{"formula": "SrFe2OSe2", "sg": "Pmmn, orthorhombic", "xc": "DFT-r2SCAN", "max. atomic moment [μB]": 2.97, "net magnetization [T]": 0.00, "energetic preference for ferromagnetism over the lowest-lying alternative ordering [meV per magnetic atom]": -78, "expt.": "ordered moment 3.46 μB (for Fe, 10 K, neutron powder diffraction)"}
{"formula": "Fe5Rh3", "sg": "Im-3m, cubic", "xc": "DFT-r2SCAN", "max. atomic moment [μB]": 3.30, "net magnetization [T]": 2.06, "absolute spin polarisation at the Fermi level [%]": 43, "energetic preference for ferromagnetism over the lowest-lying alternative ordering [meV per magnetic atom]": 124}
{"formula": "La3Fe2Ti2O12", "sg": "R3, rhombohedral", "xc": "DFT-r2SCAN", "max. atomic moment [μB]": 3.85, "net magnetization [T]": 0.00, "energetic preference for ferromagnetism over the lowest-lying alternative ordering [meV per magnetic atom]": -1}
{"formula": "cubic MnTi2O4", "xc": "DFT-r2SCAN", "max. atomic moment [μB]": 3.86, "net magnetization [T]": 0.45, "absolute spin polarisation at the Fermi level [%]": 93, "energetic preference for ferromagnetism over the lowest-lying alternative ordering [meV per magnetic atom]": 13}
{"formula": "Fe8Pt", "sg": "R-3", "xc": "DFT-r2SCAN", "max. atomic moment [μB]": 2.86, "net magnetization [T]": 2.37, "absolute spin polarisation at the Fermi level [%]": 46, "energetic preference for ferromagnetism over the lowest-lying alternative ordering [meV per magnetic atom]": 237}
{"formula": "inverse spinel copper(II) ferrite", "sg": "Imma, orthorhombic", "xc": "r2SCAN+rVV10", "max. atomic moment [μB]": 3.97, "net magnetization [T]": 1.73, "expt.": "CuFe2O4 (tetragonal spinel, I41/amd): saturation magnetisation 0.17 T"}
{"formula": "NaNi2TeO6", "sg": "P1, triclinic", "xc": "r2SCAN+rVV10", "max. atomic moment [μB]": 1.61, "net magnetization [T]": 0.00, "energetic preference for ferromagnetism over the lowest-lying alternative ordering [meV per magnetic atom]": -7}
{"formula": "Na2MnRuO4", "sg": "P2/m", "xc": "DFT-HSE06", "max. atomic moment [μB]": 3.39, "net magnetization [T]": 0.00, "energetic preference for ferromagnetism over the lowest-lying alternative ordering [meV per magnetic atom]": -26}
{"formula": "ZnVS2", "sg": "R-3m", "xc": "DFT-r2SCAN", "max. atomic moment [μB]": 2.35, "net magnetization [T]": 0.00, "energetic preference for ferromagnetism over the lowest-lying alternative ordering [meV per magnetic atom]": -132.9}
{"formula": "Rb2NbVCl6", "sg": "P-3m1, trigonal", "xc": "r2SCAN+U+rVV10", "max. atomic moment [μB]": 2.34, "net magnetization [T]": 0.00, "energetic preference for ferromagnetism over the lowest-lying alternative ordering [meV per magnetic atom]": -262}
{"formula": "ScTi2Rh4Sb", "sg": "I4/mmm", "xc": "DFT-r2SCAN", "remark": "the magnetic order is undecided", "max. atomic moment [μB]": 0.33, "net magnetization [T]": 0.08, "absolute spin polarisation at the Fermi level [%]": 41, "energetic preference for ferromagnetism over the lowest-lying alternative ordering [meV per magnetic atom]": 4}
{"formula": "RbGd3O4F2", "sg": "P21/m", "xc": "r2SCAN+rVV10", "remark": "the magnetic order is undecided", "max. atomic moment [μB]": 6.87, "net magnetization [T]": 0.00, "energetic preference for ferromagnetism over the lowest-lying alternative ordering [meV per magnetic atom]": -3}
{"formula": "SrNi3O4", "sg": "Pm-3n, cubic", "xc": "DFT-PBE", "max. atomic moment [μB]": 0.20, "net magnetization [T]": 0.01, "absolute spin polarisation at the Fermi level [%]": 1, "energetic preference for ferromagnetism over the lowest-lying alternative ordering [meV per magnetic atom]": 1.1}
{"formula": "NbFe3B2", "sg": "P6/mmm, hexagonal", "xc": "DFT-PBE", "max. atomic moment [μB]": 0.92, "net magnetization [T]": 0.52}
{"formula": "perovskite InCrO3", "xc": "DFT-r2SCAN", "max. atomic moment [μB]": 2.38, "net magnetization [T]": 0.00, "energetic preference for ferromagnetism over the lowest-lying alternative ordering [meV per magnetic atom]": -23, "expt.": "ordered moment 2.5 μB (for Cr, at 1.5 K, by neutron diffraction, on a polycrystal)"}
{"formula": "4H-strontium manganite", "sg": "P63/mmc, hexagonal", "xc": "r2SCAN+rVV10", "max. atomic moment [μB]": 2.37, "net magnetization [T]": 0.00, "energetic preference for ferromagnetism over the lowest-lying alternative ordering [meV per magnetic atom]": -110, "expt.": "SrMnO3 (cubic, Pm-3m): ordered moment 2.6 μB (for Mn, 77 K)"}
{"formula": "Li2NiP", "sg": "P63/mmc, hexagonal", "xc": "DFT-r2SCAN", "remark": "the magnetic order is undecided", "max. atomic moment [μB]": 0.18, "net magnetization [T]": 0.05, "absolute spin polarisation at the Fermi level [%]": 30, "energetic preference for ferromagnetism over the lowest-lying alternative ordering [meV per magnetic atom]": 1}
{"formula": "Fe2Co2Si", "sg": "R-3m, rhombohedral", "xc": "DFT-r2SCAN", "max. atomic moment [μB]": 2.77, "net magnetization [T]": 1.75, "absolute spin polarisation at the Fermi level [%]": 27, "energetic preference for ferromagnetism over the lowest-lying alternative ordering [meV per magnetic atom]": 155}
{"formula": "KMn2CuAs2", "sg": "I4/mmm", "xc": "DFT-r2SCAN", "max. atomic moment [μB]": 4.04, "net magnetization [T]": 0.00, "energetic preference for ferromagnetism over the lowest-lying alternative ordering [meV per magnetic atom]": -392}
{"formula": "BaLa2FeS5", "sg": "I4/mcm, tetragonal", "xc": "DFT-PBE", "max. atomic moment [μB]": 3.01, "net magnetization [T]": 0.00, "energetic preference for ferromagnetism over the lowest-lying alternative ordering [meV per magnetic atom]": -7}
{"formula": "Sm2FeMoO6", "sg": "P21/c, monoclinic", "xc": "DFT-HSE06", "remark": "4f moments left out", "max. atomic moment [μB]": 3.96, "net magnetization [T]": 0.19}
{"formula": "Ba7Rh13", "sg": "P-3m1, trigonal", "xc": "DFT-r2SCAN", "max. atomic moment [μB]": 0.39, "net magnetization [T]": 0.00, "absolute spin polarisation at the Fermi level [%]": 0.0, "energetic preference for ferromagnetism over the lowest-lying alternative ordering [meV per magnetic atom]": -4}
{"formula": "NaOsO3", "sg": "Cmcm", "xc": "DFT-r2SCAN", "max. atomic moment [μB]": 1.17, "net magnetization [T]": 0.00, "energetic preference for ferromagnetism over the lowest-lying alternative ordering [meV per magnetic atom]": -95, "expt.": "NaOsO3 (perovskite, Pnma): ordered moment 1 μB (for Os)"}
{"formula": "Cr2VS3", "sg": "P63/mcm, hexagonal", "xc": "r2SCAN+rVV10", "max. atomic moment [μB]": 3.37, "net magnetization [T]": 0.00, "absolute spin polarisation at the Fermi level [%]": 0.0, "energetic preference for ferromagnetism over the lowest-lying alternative ordering [meV per magnetic atom]": -163}